Calculated properties

crystal, space group, system, lab value, functional, remark, net magnetization [μB/atom]
Co₄Fe₃Pt, #65, "ε = +2.4% along [001], all other strain components zero", -, AM05, -, 1.91
CCrNTi, #160, -2% (0001) biaxial strain, -, WC, not the ground state, 0.22
Mn6Ni16P7, Fm-3m, -, -, PBE, -, 0.83
CrN₅V₄, #87, in the unit cell of Ti₄CrN₅, -, LDA, -, 0.24
NaSnFe2F9, C2/c, -, -, PBE+U, -, 0.00
Mn2FePtNi4, Pmm2, -, -, PBEsol, -, 1.25
AuNi₃, #47, -, "Ni0.75Au0.25 (alloy, Fm-3m): saturation moment per atom 0.32 μB (quenched solid solution, from saturation magnetisation extrapolated to 0 K)", revTPSS, -, 0.45
Cr5P4I4, P3m1, -, -, HSE06, -, 1.08
β-Co, -, -, saturation moment per atom 1.7 μB (close-packed cubic), PBEsol, -, 1.58
cubic O₃RuSr, #221, -, "O3RuSr (orthorhombic perovskite, Pnma): saturation moment per atom 0.32 μB (single crystal, magnetization)", LDA, not the ground state; doubtful, 0.24
AlGaMn₂Sn₂, #99, (001)-layered antiferromagnetic order, -, PBE, -, 0.00
CrTe₂, -, free-standing 2D crystal, -, HSE06, -, 0.82
Fe₁₃Mn₃, #123, +1.5% (001) biaxial strain, -, PBE, -, 1.88
hexagonal FeSe, -, -, -, HSE06, -, 0.00
AlCoCu, #216, -, -, LDA, -, 0.00
Ca₂O₆TiV, #123, in the unit cell of Sr₂TiVO₆, -, LDA, -, 0.06
BaMnSb₂, #139, +0.75% axial strain in the [110] direction, -, AM05, -, 0.00
DyTiSi, P4/nmm, -, -, revPBE, -, 1.68
Ni4TiSiO8, F-43m, on the lattice of Ni4TiGeO8, -, PBEsol+U, -, 0.57
LiCo3O4, Cmmm, at 20 GPa, -, PBE, -, 0.34
Fe₂KS₆, #227, under an applied pressure of 8 GPa, -, optB88-vdW, not the ground state, 0.26
Nb₂O₈TaV, #65, -, -, r2SCAN, -, 0.31
BiFeO3, R3c, +0.5% biaxial strain in the (0001) plane, "BiFeO3 (perovskite): saturation moment per atom 0.01 μB (in a saturating field, 5 K, weak ferromagnetism of canted antiferromagnet, epitaxial film, SQUID magnetometry)", LDA+U, not the ground state, 1.00
Co₂Cs₆O₅, #136, -, -, r2SCAN, -, 0.00
ClFeO, -, free-standing 2D crystal, -, WC, not the ground state, 1.44
Mn₂O₉Sr₄V₂, #69, -, -, PBE+U, -, 0.35
CrInO₃, #33, (001)-layered antiferromagnetic order, -, TPSS, -, 0.00
Ta3NbCo8, R3m, -1.5% biaxial strain in the (0001) plane, -, PBE, -, 0.18
AgCrSe₂, #160, -3% (112̄0) biaxial strain, "unstrained AgCrSe2 (hexagonal delafossite-type, polar R3m): saturation moment per atom 0.7 μB (single crystal, in a saturating field, pulsed-field magnetization)", PBE, -, 0.75
O₈TiV₂Zr, #21, -1.5% axial strain in the [100] direction, -, r2SCAN, -, 0.17
CoO₆Sr₂Te, #87, -, -, HSE06, -, 0.30
Ge₂Mn₃NiO₈, #74, -, -, PBE+U, -, 0.21